DFT results

formula; symmetry; system; method; remark; result; measured
Li2Co3F8; R-3m; at 2 GPa; rev-vdW-DF2; -; magnetic moment per atom 0.7 μB/atom; -
Pb2ZrHfO6; P4/mmm; -; WC; doubtful; reciprocal of the direction-averaged inverse hole effective mass 1.671 m_0; -
MoGeSi; I4mm; -2% equibiaxial strain in (001); PBE; -; volume per atom 14 Å3/atom; -
FeCo2PtNi4; P-4m2; -; MACE-MPA-0 (machine-learned potential); without LO-TO splitting; highest-frequency Γ mode without LO–TO splitting 242 cm⁻¹; -
WS3; Imma; +2% biaxial strain in the (010) plane; PBEsol; -; "lattice parameter a 6.845 Å; length of lattice vector b 8.065 Å; c 5.612 Å; density 6.003 g/cm³; mean nearest-neighbour (NN) spacing 2.290 Å; min. W–1NN distance 2.325 Å"; -
K5LiSe3; P-62m; at 2 GPa; PBE; -; volume per atom 32 Å3/atom; -
VMoN2; P-6m2; -1% biaxial strain in the (0001) plane; MACE-MPA-0 (machine-learned potential); -; volume per atom 9 Å3/atom; -
Ba2HfO4; I4/mmm; -; PBEsol; -; static εr 28; -
Mg4TiSnO8; F-43m; -; PBEsol; -; "reciprocal of the direction-averaged inverse hole effective mass 0.991 m_0; GH 75.87 GPa; Young's modulus (Voigt–Reuss–Hill average) 195.9 GPa; elastic tensor component C11 230.1 GPa; elastic tensor component C12 119.2 GPa"; -
W3GeSi5; Imm2; +1.6% equibiaxial strain in (001); WC; doubtful; density of states within about 0.2 eV of the Fermi energy 0.102 states/eV per atom; -
TaW4; C2/m; -; EAM (force field); -; "GH 135.8 GPa; Young's modulus (Voigt–Reuss–Hill average) 351.3 GPa; Poisson's ratio νH in the Hill approximation 0.294; polycrystalline longitudinal elastic wave velocity vl 4.976 km s⁻¹; vt (polycrystal) 2.689 km s⁻¹; elastic Debye temperature θD 353.1 K"; "Ta0.20W0.80 (alloy, A2 (bcc), Im-3m): Debye temperature 354 K (calorimetric, low-temperature limit); Ta0.2W0.8 (alloy, Im-3m): Young's modulus 321 GPa (polycrystal, powder metallurgy, read from smoothed curve)"
alpha-tungsten diphosphide; -; -; PBEsol; -; volume per atom 14 Å3/atom; volume 14.60 Å³/atom (diffraction)
ZrCo2; Fd-3m; +1% equibiaxial strain in (001); PBEsol; -; calculated band gap Eg 0.0 eV; -
SiGe5N8; Pm; -; LDA; -; volume per atom 12 Å3/atom; -
magnesium tin nitride (MgSnN2); R3m; at 5 GPa; PBE; -; volume change -3.958 %; -
Co3Pb2S2; R-3m; -; SevenNet-l3i5 (machine-learned potential); without LO-TO splitting; highest-frequency Γ mode without LO–TO splitting 389 cm⁻¹; -
FeCoB2; I-4m2; -; SevenNet-l3i5 (machine-learned potential); -; lowest Γ-point phonon frequency excluding acoustic modes (imaginary reported as negative) 142.1 cm⁻¹; -
tungsten disulfide (WS2); Pa-3; -; rev-vdW-DF2; -; "vt (polycrystal) 2.729 km s⁻¹; elastic Debye temperature θD 353.6 K"; WS2 (2M (monoclinic, 1T' layers), C2/m): Debye temperature 206.7 K (powder, calorimetric, heat capacity)
titanium carbide (TiC); P3m1; at 4.5 GPa; PBE; -; volume per atom 11 Å3/atom; TiC (Fm-3m) at ambient pressure: volume 10.13 Å³/atom (diffraction)
TiW4; Fmmm; -1.6% equibiaxial strain in (001); PBE; -; "density of states within about 0.2 eV of the Fermi energy 0.674 states/eV per atom; strain energy per atom 12.93 meV atom⁻¹; avg. in-plane stress (+ = tension) -8.277 GPa"; -
GeBiSbTe4; -; sheet, +0.5% biaxial strain in its plane; PBE; doubtful; ionization potential (IP) 5.2 eV; -
WAs2; I4/mmm; -; vdW-DF-C09; -; volume per atom 18 Å3/atom; -
YScAl2N4; Pmm2; under uniaxial strain of -4.5% in the [100] direction; GW (G0W0 from PBE); -; calculated band gap Eg 1.6 eV; -
thallium gallium disulfide (TlGaS2); P-6m2; -; PET-OMat-S+D3(BJ) (machine-learned potential); -; bulk modulus 32 GPa; -
NaLaTi2O6; P4/mmm; -; PBE; -; conduction-band effective mass 0.59 m_0; -
CdCl2-type nickel iodide; -; -; vdW-DF-C09; not the ground state; magnetic moment per atom 0.6 μB/atom; -
La3Pb7; Cmmm; -; PBEsol; -; volume per atom 30 Å3/atom; -
ScAlN2; P4/mmm; -; PBE; -; formation energy from the elements -1.4 eV per atom; -
Tl3AsSe3; R3m; +1% biaxial strain in the (10-10) plane; PBE; without LO-TO splitting; highest-frequency Γ mode without LO–TO splitting 231 cm⁻¹; -
AlB2-type molybdenum diboride; -; under +2.25% shear between [0001] and [11-20]; LDA; -; "density of states within about 0.2 eV of the Fermi energy 0.464 states/eV per atom; average Fermi velocity 6.740 10⁵ m/s; strain energy per atom 2.174 meV atom⁻¹; shear component of the stress tensor 3.719 GPa"; -
SnSiC2; P63mc; -; SevenNet-l3i5 (machine-learned potential); -; bulk modulus 154 GPa; -
FeIrNi2; Pmm2; at 12 GPa; PBE; -; "longest Ir–neighbour distance in the first coordination sphere 2.630 Å; volume change -4.842 %"; -